First-principles data

crystal  symmetry  system  experiment  theory  result
Si4C3Ge  Cm  -1.5% uniaxial strain along [100]  -  PBE  volume 12.7 Å³/atom
HfSi2O6  No. 21  at 4 GPa  -  PBEsol  calculated band gap 4.91 eV
WMo2S4Se2  No. 8  +1.5% uniaxial strain along [010]  -  PET-OMat-S+D3(BJ) (machine-learned potential)  volume 18.4 Å³/atom
Mo10Ge3Si3  No. 42  -  -  PBEsol  calculated band gap 0.00 eV
silver lithium sulfide (AgLiS)  No. 63  -2% biaxial strain in the (010) plane  -  LDA  volume 16.7 Å³/atom
β-SnSe  No. 63  -  SnSe (Fm-3m): volume 27.27 Å³/atom (diffraction)  rev-vdW-DF2  volume 26.8 Å³/atom
Ti3Pt3GeSi2  No. 189  -  -  r2SCAN  volume 15.2 Å³/atom
scandium cobalt phosphide (ScCo3P2)  No. 191  -  -  r2SCAN  density of states within about 0.2 eV of the Fermi level 0.487 states/eV per atom; spin polarisation near the Fermi level 23.71 %; largest spin moment on one atom 0.051 μB